HSE06@PBE predicts that AlSb (+3% biaxial strain in the (001) plane, other dimensions held) has a calculated smallest direct gap of 1.533 eV. Measurements on unstrained AlSb (zincblende, F-43m) find a smallest direct gap of 2.39 eV (at zone centre, extrapolated to 0 K).

HSE06@PBE predicts that MgZn2S3 (Pmn21) has a calculated smallest direct gap of 3.634 eV.

HSE06@PBE gives ordered AlP0.5Sb0.5 (R3m) (+3.6% shear strain between [1-100] and [11-20]) a calculated smallest direct gap of 0.789 eV.

HSE06@PBE gives ordered ZnS0.5Se0.5 (Pmn21) a calculated smallest direct gap of 2.711 eV.

GGA-PBEsol gives ordered Y3In0.5Al0.5N4 (C2/m) a calculated smallest direct gap of 0.830 eV.

r2SCAN meta-GGA gives MgInAlO4 (Imma) (-1.5% biaxial strain in the (001) plane) a calculated smallest direct gap of 3.524 eV.

HSE06@PBE gives NbNO (I41md) (+1.5% biaxial strain in the (001) plane) a calculated smallest direct gap of 2.766 eV. Experimentally, NbNO (P21/c) has an optical gap of 2.1 eV (at an unstated temperature, on a film).

HSE06 hybrid DFT predicts that ordered Mg0.5Cd0.5Se (R3m) has a calculated smallest direct gap of 2.224 eV.

TPSS predicts that ordered In0.4Al0.6As0.8Sb0.2 (R3m) has a calculated smallest direct gap of 0.549 eV.

GGA-PBEsol predicts that MgScGaO4 (R3m) (+1.6% biaxial strain in the (0001) plane, other dimensions held) has a calculated smallest direct gap of 3.125 eV.

GW (G₀W₀@PBE) predicts that Cd2ZnSeTe2 (P3m1) has a calculated smallest direct gap of 0.959 eV.

HSEsol gives ilmenite-type MgTiO3 a calculated smallest direct gap of 5.317 eV. When it is measured, the band gap is 3.7 eV (298 K).

HSE06@PBE gives Sr2CaMoO6 (Fm-3m) (at 4.5 GPa) a calculated smallest direct gap of 3.974 eV. In the lab, Sr2CaMoO6 (P21/c) at ambient pressure shows a band gap of 2.7 eV (powder, diffuse reflectance).

HSE06 hybrid DFT predicts that LiAgO (I4/mmm) has a calculated smallest direct gap of 2.944 eV.

GW (G₀W₀@PBE) predicts that Cu2CN2 (I4/mmm) (-2.25% biaxial strain in the (100) plane) has a calculated smallest direct gap of 2.023 eV.

B3PW91 gives Cu2ScGaO4 (P-3m1) a calculated smallest direct gap of 3.675 eV.

GGA-PBE predicts that CdS (P63mc) (on the lattice of CdSe) has a calculated smallest direct gap of 0.788 eV. In experiments on unstrained CdS (P63mc), the band gap is 2.4 eV (295 K).

PBE0 gives c-BN a calculated smallest direct gap of 11.31 eV. Experimentally, BN (hexagonal (layered), P63/mmc) has a smallest direct gap of 6.42 eV (film, 300 K, photocurrent excitation spectroscopy).

HSE06 hybrid DFT predicts that sphalerite (ZnS) has a calculated smallest direct gap of 3.170 eV. Experimentally, it has a band gap of 3.7 eV (sphalerite, 0 K).

HSE06+D3(BJ)-ATM gives Ba2ScTaO6 (P4/mmm) (-1.2% biaxial strain in the (001) plane) a calculated smallest direct gap of 2.647 eV. As measured, unstrained Ba2ScTaO6 (Fm-3m) has a band gap of 4.66 eV (powder, diffuse reflectance).

GGA-PBE predicts that Mg2SiO4 (I4/mmm) (at 10 GPa) has a calculated smallest direct gap of 4.699 eV. Experimentally, Mg2SiO4 (forsterite, Pnma) at ambient pressure has a band gap of 8.4 eV (single crystal).

HSE06@PBE predicts that hexagonal Ge2Sb2Te5 (P-3m1) has a calculated smallest direct gap of 0.661 eV. As measured, it has an optical gap of 0.5 eV (hexagonal).

WC+SOC gives CsCl-type CsBr (Pm-3m) (on the lattice of CsCl) a calculated smallest direct gap of 4.354 eV. In the lab, unstrained CsBr (Pm-3m) shows a band gap of 7.18 eV.

DFT-LDA gives MgZn2O3 (Imm2) a calculated smallest direct gap of 1.683 eV. When MgZn2O3 (alloy, P63mc) is measured, the band gap is 3.99 eV (film, optical transmission).